Task: estimate the PBE result for a (11-20) slab of 2H-NbLiS2 (6.7 Å thick).
Answer: mean distance to the nearest neighbour 2.428 Å, distance between the film's outermost nuclei 5.307 Å and shortest distance between two atoms 2.380 Å

Q: What does PBE give for a (10-10) slab of wurtzite aluminum nitride (16.2 Å thick)?
A: The electron affinity is 2.89 eV.
Experimentally, AlN (P63mc) has an electron affinity of 1.9 eV.

Task: estimate the PBEsol result for a neutral Pt vacancy in PtS [P42/mmc] (under -1% of biaxial strain in the (001) plane, 32-atom cell).
Answer: net spin moment of the cell 0.075 μB and largest spin moment on one atom 0.006 μB

Task: estimate the PBEsol result for Nb2SC MAX phase.
Answer: lattice constant a 3.265 Å, lattice constant c 11.56 Å, density 7.151 g/cm³, mean distance to the nearest neighbour 2.289 Å and shortest distance between two atoms 2.189 Å
In experiments on it, a = 3.297, c = 11.547 Å (300 K, powder XRD).

Task: estimate the optB88-vdW result for the (10-10) surface of wurtzite CdSe [P63mc] (11.2 Å film) (remark: doubtful: it includes the strain energy of another functional's geometry).
Answer: surface energy 0.39 J/m²

Q: What does EAM (force field) give for Ag3Au [No. 59]?
A: The volume is 16.9 Å³ per atom.

Task: estimate the PBEsol result for a (111) slab of bcc iron (4.9 Å thick).
Answer: density of states within about 0.2 eV of the Fermi level 1.072 states/eV per atom, spin polarisation near the Fermi level -49.53 % and largest spin moment on one atom 3.035 μB

Task: estimate the PW91 result for AlMo3 [No. 71].
Answer: density of states within about 0.2 eV of the Fermi level 0.776 states/eV per atom and mean Fermi velocity 3.675 10⁵ m/s

Q: What does WC give for the (001) surface of rock-salt PbSe [Fm-3m] (18.5 Å film)?
A: The ionization potential is 4.44 eV.

Task: estimate the PBE+D3(BJ) result for Bi at the Mo position (Bi_{Mo}) (site 2 of 2) in Mo2WS6 [No. 8] (on 1 of 6 sublattice sites) (remark: doubtful: the moment doesn't fit the electron count, so bands are partly filled on this k-mesh).
Answer: net spin moment of the cell 0.521 μB and largest spin moment on one atom 0.057 μB

Q: What does LDA give for the (001) surface of GeTe [Pnma] (8.5 Å film)?
A: The electron affinity is 4.10 eV.
Experiment gives GeTe (R3m) an electron affinity of 4.2 eV (2e+20 carriers per cm³, from Al-Al2O3-GeTe junction, tunnelling).

Task: estimate the PBEsol result for a (001) slab of R-manganese dioxide (9.3 Å thick) (remark: not the ground state).
Answer: net magnetic moment 1.00 μB per atom

Task: estimate the HSE06@PBE result for a (001) slab of silver perrhenate (AgReO4) [No. 88] (8.5 Å thick).
Answer: calculated smallest direct gap 3.836 eV

Task: estimate the PBE result for a (11-20) slab of ordered Ta0.5Nb0.5C [No. 166] (4.8 Å thick).
Answer: surface energy 3.30 J/m²

Q: What does PBE+D3(BJ) give for a sheet of 3R-MoSSe [R3m] (3 layers)?
A: The cleavage energy is 0.64 J/m².

Q: What does HSE06@PBE give for a (100) slab of ordered GaAs0.2Sb0.8 [No. 82] (19.0 Å thick)?
A: The electron affinity is 3.90 eV.